Simulation summary

Ni₅Cu₆Ga (P6₃, #173) / DFT-r2SCAN (remark: the magnetic order is undecided) / highest magnetic moment on any atom 0.47 Bohr magnetons / μ_0M_s 0.12 T / Fermi-level spin polarization magnitude 34 % / magnetic energy difference ΔE = E_other − EFM (lowest-energy other order) 1 meV per magnetic atom
Rb₂GdScO₄ (P2/m, #10) / an estimate of Ce³⁺'s light (r²SCAN+U ΔSCF and a learned potential's force constants) / estimated Ce³⁺ Stokes shift 0.31 eV / estimated FWHM of each of the two Ce³⁺ emission bands at 300 K 246 meV
CaO (P6₃/mmc, #194) / DFT-r2SCAN / ε_elec from r2SCAN 3.56 [measured: CaO (rocksalt, Fm-3m): electronic permittivity 3.33]
CsW₆N₉ (P-62m, #189) / DFT-r2SCAN / volume per atom 14.1 Å3/atom
NaPb₃SnV₃O₁₂ (P-3, #147) / DFT-HSE06 / heat of formation -1.97 eV per atom
B₂TeO₆ (P2₁/c, #14) / DFT-HSE06 / computed electronic band gap 5.43 eV
Ca₄YO₄N (I4/m, #87) / DFT-r2SCAN / bulk modulus K 122 GPa
LaRh₃O₆ (C2/m, #12) / DFT-r2SCAN / modulus of rigidity 62 GPa / tensile modulus 162 GPa
U₂GeSe (C2/c, #15) / r²SCAN+D4 / volume per atom 25.3 Å3/atom
ScAs₂I₉ (P1, #1), point defect Ge_As / r²SCAN+rVV10, against HSE06's band edges / acceptor transition level relative to the valence band maximum 0.90 eV / energy separation between the deepest defect level and the nearest band edge 0.90 eV / E_peak of the acceptor emission 1.54 eV / classical capture barrier height in the configuration coordinate diagram 1.67 eV
HfW₂Mo₉N₆ (Imm2, #44) / DFT-r2SCAN / net spin moment 0.00 μ_B/atom
ferroelectric LiTaO₃ (R3c, #161) / DFT-HSE06 / net spin moment 0.00 μ_B/atom